Compound	Space group	System	experiment	Theory	Remark	Result
InCuAgY	#216	neutral Cu antisite on the Ag site (CuAg), supercell of 32 atoms	-	OFR2	-	N(E) within ~0.4 eV of EF 0.375 states/eV per atom
ordered Cd0.6Hg0.2Zn0.2S	#160	-	-	PET-MAD-S 1.6 (machine-learned potential)	-	lowest q = 0 optical phonon frequency ν_opt (minus sign if imaginary) 20.87 1/cm
Ga2O3 (100)	#60	7.4-Å-thick slab	-	HISS	-	ionization energy 8.07 eV
SnInSb	#160	-	-	HSE06	-	calculated Eg 0.00 eV
Sn3VSSe7	#8	isolated sheet, 1 layer thick	-	LDA	-	E_vac − EF 5.74 eV
Sn4In2NiSc2	#65	-	-	PET-OMat-S (machine-learned potential)	-	compression modulus 66 GPa
stishovite (SiO2)	-	-	optical gap 8.75 eV (single crystal, 290 K, optical absorption threshold)	optB86b-vdW	-	calculated largest eigenvalue gap in the neighborhood of the Fermi level 5.679 eV; calculated E_gap (HOMO-LUMO) 5.679 eV
Cs2K2CdP2	R-3m	neutral Cs-on-K antisite, 49-atom cell, from the pure elements	-	r2SCAN+SOC	doubtful: it includes the strain energy of another functional's geometry	E_form 0.00 eV
RuSb (010)	#62	3.8-Å-thick slab	-	PBEsol	-	E_vac − EF 4.74 eV
GaHf4Si	#97	-	-	HSE06	-	compression modulus 136 GPa
ZrCs2Se3	#63	neutral Zr vacancy defect (VZr), supercell of 24 atoms	-	HSE06	-	calculated largest eigenvalue gap in the neighborhood of the Fermi level 1.354 eV; calculated E_gap (HOMO-LUMO) 1.354 eV
L12 Ni3Ge	-	Bi-on-Ge substitution (BiGe), on 1 of 8 sublattice sites	-	r²SCAN	-	substitution energy E_sub 2.20 eV
ordered InP0.5Sb0.5	#1	neutral In vacancy defect (VIn) (site 2 of 4), pure-element reservoirs, 32-atom supercell	-	PET-MAD-S 1.6 (machine-learned potential)	-	E_form 2.70 eV
GaIrZr4 (100)	#97	16.5-Å-thick slab	-	r2SCAN+SOC	-	N(E) within ~0.2 eV of EF 0.962 states/eV per atom
WP2	Cmc21	Se substituting for P (4-fold site), 1 in 24	-	r²SCAN	-	cell parameter a 3.188 Å; cell parameter along the b axis 11.21 Å; lattice parameter c 5.002 Å; average distance from the dopant site to its nearest neighbor 2.268 Å; change in cell volume per atom 0.698 %
K2HF	#123	Ba-on-K substitution (BaK) (next to 4 F and 2 H), on 1 of 16 sublattice sites	-	mBEEF	-	calculated largest eigenvalue gap in the neighborhood of the Fermi level 4.175 eV; calculated E_gap (HOMO-LUMO) 0.000 eV
TiSrSb2 (11-20)	#166	6.2-Å-thick slab	-	r²SCAN	-	E_surf 0.75 J/m²
TaW4Mo5	P4/mmm	-	-	EAM (force field)	-	volume 16.0 Å³/atom
NbNaRb2OF5	#107	S-on-F substitution (SF) (4-fold site), on 1 of 20 sublattice sites	-	vdW-DF	doubtful: the average over energy may be far from the value at the Fermi level itself, and can even change the other way	N(E) within ~0.4 eV of EF 0.276 states/eV per atom
CsCl-type AlRu	-	As-on-Ru substitution (AsRu), on 1 of 16 sublattice sites	-	r²SCAN	-	N(E) within ~0.4 eV of EF 0.565 states/eV per atom
HfNbNi2Si4	P4mm	-	-	PBEsol	doubtful	largest local spin magnetic moment μ_spin 0.000 Bohr magnetons; degree of spin polarisation around EF -1.88 %
AlScLu2O6	#146	Hf-on-Sc substitution (HfSc), on 1 of 4 sublattice sites	-	r²SCAN	-	net magnetic moment of the simulation cell (spin only) 1 Bohr magnetons; largest local spin magnetic moment μ_spin 0.106 Bohr magnetons
ZnAgAu2 (110)	#123	4.2-Å-thick slab	-	PBEsol	doubtful	E_vac − EF 4.66 eV
FeHfP (100)	#62	15.5-Å-thick slab	-	r2SCAN+SOC	-	E_vac − EF 4.81 eV